Computed values

| formula | symmetry | system | method | remark | result | experiment |
|---|---|---|---|---|---|---|
| AuI | P42/ncm | sheet, 2 layers | LDA | - | calculated band gap 1.42 eV | - |
| Sn<sub>2</sub>S<sub>3</sub>Se | C2/m | 2D form, 1 monolayer | r2SCAN+D3(BJ) | - | cleavage energy 0.28 J/m² | - |
| InAgS<sub>2</sub> (11-20) | P3m1 | t<sub>film</sub> = 8.2 Å | LDA | doubtful: it includes the strain energy of another functional's geometry | surface energy 0.32 J/m² | - |
| Cr | Im-3m | - | MACE-MPA-0 (machine-learned potential) | - | volume 11.8 Å³ per atom | volume = 11.99 Å³/atom (diffraction) |
| PtS<sub>2</sub> | P-3m1 | 2D form, 1 monolayer | HSEsol | - | calculated smallest direct gap 2.798 eV | - |
| NbMoN2 | P-6m2 | Sn substituting for Mo, 1 in 9 | PET-OMAD-S (machine-learned potential) | - | substitution energy 2.69 eV | - |
| Na3In2CoO6 | C2/m | (010) surface, 9.4 Å film | r²SCAN | - | electron affinity 2.96 eV | - |
| PdLi<sub>2</sub>O<sub>2</sub> (010) | Immm | t<sub>film</sub> = 7.6 Å | GGA-PBEsol | doubtful: it includes the strain energy of another functional's geometry | surface energy 0.68 J/m² | - |
| AlBN<sub>2</sub> | P3m1 | neutral N vacancy (V<sub>N</sub>) (next to 1 Al and 3 B), 36-atom supercell | GGA-PBEsol | doubtful | net spin moment of the cell 0.125 μB; largest spin moment on one atom 0.007 μB | - |
| cubic Y<sub>2</sub>O<sub>3</sub> | - | neutral H in an interstitial position (H<sub>i</sub>), 40-atom host supercell, Y-rich regime | SevenNet-l3i5+D3(BJ) (machine-learned potential) | - | defect formation energy 1.13 eV | - |
| AuLiS | Fddd | - | GGA-PBE | - | calculated widest gap near the Fermi level 1.572 eV; calculated gap between filled and empty levels 1.572 eV | - |
| Ni3Sn-type Ni<sub>3</sub>Zr | - | neutral Zr vacancy (V<sub>Zr</sub>), 24-atom host supercell, Ni-rich regime | r2SCAN+rVV10 | doubtful: it includes the strain energy of another functional's geometry | defect formation energy 3.75 eV | - |
| α-quartz SiO2 | P3121 | (0001) surface, 5.5 Å film | GGA-PBEsol | - | ionization potential 8.29 eV | SiO2 (amorphous): ionisation energy = 9.4 eV |
| PdSi | P213 | (001) surface, 4.9 Å film | GGA-PBE | - | calculated band gap 0.00 eV | bulk PdSi (B31, Pnma): band gap = 0 eV (a metal, no gap) |
| MoWO<sub>5</sub> | Amm2 | - | vdW-DF2 | - | density of states within about 0.2 eV of the Fermi level 0.299 states/eV per atom | - |
| Sc<sub>5</sub>GaN<sub>6</sub> | Pm | neutral N vacancy (V<sub>N</sub>) (site 5 of 6), 24-atom supercell, referenced to the pure elements | LDA | doubtful: it includes the strain energy of another functional's geometry | defect formation energy 3.45 eV | - |
| YNaS<sub>2</sub> (11-20) | R-3m | t<sub>film</sub> = 4.0 Å | PBE0@PBE | - | ionization potential 6.74 eV | - |
| Y2O2Te | I4/mmm | (100) surface, 5.8 Å film | LDA | - | work function 3.59 eV | - |
| half-Heusler PtTiGe | F-43m | neutral antisite Ge on the Pt sublattice (Ge<sub>Pt</sub>), 24-atom supercell | GGA-PBE | doubtful | net spin moment of the cell 3.992 μB; largest spin moment on one atom 0.538 μB | - |
| delta-TiH<sub>2</sub> | Fm-3m | Pb-for-Ti substitution (Pb<sub>Ti</sub>), substitution level 1/8 | TPSS | doubtful: it includes the strain energy of another functional's geometry | substitution energy 4.92 eV | - |
| ZrCuSiP | P4/nmm | (100) surface, 7.1 Å film | r²SCAN | doubtful: it includes the strain energy of another functional's geometry | surface energy 1.91 J/m² | - |
| NiPtGe<sub>2</sub> | Pmc2<sub>1</sub> | - | PET-OMat-S (machine-learned potential) | - | volume 15.2 Å³ per atom | - |
| Ni<sub>6</sub>GeSi<sub>5</sub> | Pm | - | SevenNet-0 (machine-learned potential) | - | bulk modulus 170 GPa | - |
| SeS<sub>2</sub> | C2 | - | PET-OMat-S+D3(BJ) (machine-learned potential) | - | shear modulus (Hill average) 12.22 GPa; Young's modulus (Hill average) 29.91 GPa; Poisson's ratio (Hill average) 0.223 | - |
| SnHfLaNaO<sub>6</sub> | I-4 | - | HSE03 | doubtful: it includes the strain energy of another functional's geometry | energy of mixing from NaLaHf2O6 and NaLaSn2O6 in the I-42m structure -10.77 meV/atom | - |
| NiSiAs (110) | F-43m | t<sub>film</sub> = 7.9 Å | revPBE | doubtful | density of states within about 0.2 eV of the Fermi level 0.361 states/eV per atom | - |
| Al3V2As3 | R32 | - | GGA-PBEsol | - | lattice constant a 6.843 Å; lattice constant c 9.059 Å | - |
| NaCl-type NaBr | - | - | GGA-PBE | - | volume 27.5 Å³ per atom | volume = 26.64 Å³/atom (diffraction) |
| Si3As3N | P63/m | (0001) surface, 9.6 Å film | revTPSS | - | electron affinity 4.04 eV | - |
| Ga<sub>2</sub>PtFe | P4/mmm | - | PW91 | doubtful: it includes the strain energy of another functional's geometry | energy of formation -0.18 eV per atom | - |
| NiPtIr<sub>2</sub>Si<sub>4</sub> | Pm | Zn-for-Ir substitution (Zn<sub>Ir</sub>) (next to 2 Ir, 2 Ni and 6 Si), substitution level 1/8 | GGA-PBEsol | - | lattice constant a 5.383 Å; lattice constant b 3.451 Å; lattice constant c 5.962 Å; mean distance from the doped site to its 10 nearest neighbours 2.583 Å; change in volume per atom -0.350 % | - |
| W | Im-3m | (110) surface, 4.5 Å film | WC | doubtful: it includes the strain energy of another functional's geometry | surface energy 3.35 J/m² | W (Im-3m): mean surface energy = 2.9 J/m² (crystal-vapour) |